crystal & symmetry & case & method & remark & result & experimental value \\
\hline
ordered W$_{0.5}$Mo$_{0.5}$SSe & P-6m2 & - & LDA & - & atomic volume 18 Å^3/atom & - \\
ordered Ga$_{0.25}$Al$_{0.75}$N & C2/m & -2% (001) biaxial strain & PBEsol & - & directionally averaged hole effective mass (harmonic mean) 0.538 mₑ; strain energy 10.88 meV per atom; mean in-plane stress σ$_{∥}$ (positive = tensile) -8.732 GPa & - \\
stannic oxide & P3$_{1}$21 & +1% biaxial strain in (10-10), no Poisson relaxation & PBE0 & - & calculated smallest valence-to-conduction band gap at the same k-point 4.183 eV & unstrained SnO2 (P42/mnm): band gap 3.6 eV (300 K, optical) \\
NaCoZr$_{2}$F$_{11}$ & C2/m & +1% [010] uniaxial strain & PBEsol & - & lattice parameter a 9.078 angstrom; cell length b 6.780 angstrom; c-axis lattice parameter 7.734 angstrom; calculated density 3.679 g/cm³; mean distance to the closest neighbouring atom 2.036 angstrom; shortest F nearest-neighbour distance 1.944 angstrom & NaCoZr2F11 (C2/m): a = 9.037, b = 6.7, c = 7.725 Å (diffraction, on the paper's own axes) \\
LaIn$_{3}$ & Pm-3m & - & r²SCAN+D3(BJ) & - & elastic stiffness c44 34.71 GPa; Hill-averaged Poisson ratio 0.263; longitudinal acoustic velocity (polycrystalline average) 3.675 km s⁻¹; polycrystalline transverse sound velocity 2.085 km s⁻¹; Debye temperature derived from elastic moduli 231.4 K & Debye temperature 170 K (AuCu3 type, calorimetric, fit to heat capacity over 7-300 K) \\
hexagonal boron nitride & - & initial space group P63/mmc & LDA & doubtful: it includes the strain energy of another functional's geometry & ΔE$_{f}$ -1.5 eV/atom & formation enthalpy -59.97 kcal/mol (hexagonal, 298 K, fluorine combustion calorimetry) \\
Ti$_{2}$CrCN$_{2}$ & P-3m1 & - & PBEsol & - & atomic volume 9 Å^3/atom & - \\
PTO & Pm-3m & pressurized to 8 GPa & PBEsol & - & lattice parameter a 3.869 angstrom; calculated density 8.687 g/cm³; mean distance to the closest neighbouring atom 2.095 angstrom; mean distance between the lead site and the 12 closest atoms 2.736 angstrom & PbTiO3 (P4mm) at ambient pressure: density 7.9 g/cm³ (single crystal); PbTiO3 (cubic perovskite, Pm-3m) at ambient pressure: a = 3.96 Å \\
Cd$_{3}$Se$_{2}$Te & I4/mmm & - & PBEsol & - & DOS within ~0.2 eV of E$_{F}$ 0.254 states/eV per atom & - \\
Sn$_{2}$PbSi$_{5}$ & Pm & +1.2% (001) biaxial strain & PBEsol & - & DOS within ~0.2 eV of E$_{F}$ 0.035 states/eV per atom & - \\
TaIrS$_{4}$ & Pmn2$_{1}$ & +0.8% (001) biaxial strain & PBE & - & calculated E$_{gap}$ 0.3 eV & - \\
ordered CaW$_{0.5}$Mo$_{0.5}$O$_{4}$ & C2 & +1% (010) biaxial strain & PBE & - & atomic volume 14 Å^3/atom & - \\
V$_{3}$Ge & P6$_{3}$/mmc & - & LDA & - & DOS within ~0.2 eV of E$_{F}$ 1.546 states/eV per atom; largest on-site spin moment 0.000 μB; spin polarization near the Fermi level -3.35 % & - \\
BaSnHf2O6 & P4/mmm & - & r²SCAN & - & ΔE$_{f}$ -3.1 eV/atom & - \\
titanium mononitride & - & +3% strain along the [001] axis, no transverse cell relaxation & PET-OMat-S (machine-learned potential) & - & lowest q = 0 optical phonon frequency ν$_{opt}$ (minus sign if imaginary) 411.2 cm^-1 & - \\
ordered Hg$_{0.25}$Cd$_{0.5}$Zn$_{0.25}$O & P3m1 & - & r²SCAN & doubtful: it includes the strain energy of another functional's geometry & ΔE$_{f}$ -1.0 eV/atom & - \\